{"formula": "La2MgO2Se2", "sg": "Ibam", "xc": "r2SCAN", "K0 [GPa]": 54}
{"formula": "Ti6Co5Cu", "sg": "Immm", "xc": "r2SCAN", "K0 [GPa]": 153}
{"formula": "Cr3Si", "sg": "Pm-3n", "xc": "r2SCAN", "K0 [GPa]": 147}
{"formula": "Cu2ZnSiTeS3", "sg": "P1", "xc": "r²SCAN+rVV10", "K0 [GPa]": 79}
{"formula": "scandium digermanate", "sg": "Fd-3m", "xc": "r2SCAN", "K0 [GPa]": 235}
{"formula": "Li-Ca-Mg compound Li4CaMg8", "sg": "I4/mmm", "xc": "r²SCAN+rVV10", "K0 [GPa]": 29}
{"formula": "Na32Mn7NbO32", "sg": "P1", "xc": "r²SCAN+U", "K0 [GPa]": 57}
{"formula": "scandium nickel phosphide (Sc2Ni3P4)", "sg": "Cmce", "xc": "r2SCAN", "K0 [GPa]": 140}
{"formula": "bismuth sulfide (Bi8S3)", "sg": "R-3m", "xc": "r²SCAN+rVV10", "K0 [GPa]": 37}
{"formula": "calcium titanium oxide (CaTi2O5)", "sg": "Pbam", "xc": "r2SCAN", "K0 [GPa]": 142}
{"formula": "AgSbTe2", "sg": "R-3m", "xc": "r2SCAN", "K0 [GPa]": 52, "lab value": "AgSbTe2 (rocksalt (B1), disordered Ag/Sb, Fm-3m): bulk modulus = 45 GPa (powder, 300 K, high-pressure X-ray diffraction)"}
{"formula": "Zr-Au-In compound Zr2AuIn", "sg": "P4/mmm", "xc": "r2SCAN", "K0 [GPa]": 117}
{"formula": "KPb31Se32", "sg": "Pm-3m", "xc": "r²SCAN+rVV10", "K0 [GPa]": 54}
{"formula": "full-Heusler Ni2MnSn", "xc": "r2SCAN", "K0 [GPa]": 153}
{"formula": "ScTaB3", "sg": "Cmcm", "xc": "r2SCAN", "K0 [GPa]": 241}
{"formula": "rhombohedral diarsenic tritelluride", "xc": "r²SCAN+rVV10", "K0 [GPa]": 34, "lab value": "bulk modulus = 37 GPa (295 K, synchrotron powder XRD in a diamond anvil cell)"}
{"formula": "potassium palladium selenide (KPd6Se2)", "sg": "P4/mmm", "xc": "r2SCAN", "K0 [GPa]": 61}
{"formula": "Sr4PI5", "sg": "C2/m", "xc": "r²SCAN+rVV10", "K0 [GPa]": 20}
{"formula": "rock-salt hafnium(III) nitride", "xc": "LDA", "K0 [GPa]": 303, "lab value": "bulk modulus = 260 GPa"}
{"formula": "lutetium bismuth oxide (LuBiO4)", "sg": "P2/c", "xc": "r2SCAN", "K0 [GPa]": 148}
{"formula": "yttrium scandium oxide (Y3Sc5O12)", "sg": "Ia-3d", "xc": "r2SCAN", "K0 [GPa]": 146}
{"formula": "Ti2NbPd", "sg": "Fm-3m", "xc": "r2SCAN", "K0 [GPa]": 156}
{"formula": "dysprosium monobismuthide", "sg": "Fm-3m", "xc": "r²SCAN+rVV10", "K0 [GPa]": 62}
{"formula": "CsC8", "sg": "P6/mmm", "xc": "r2SCAN", "K0 [GPa]": 102}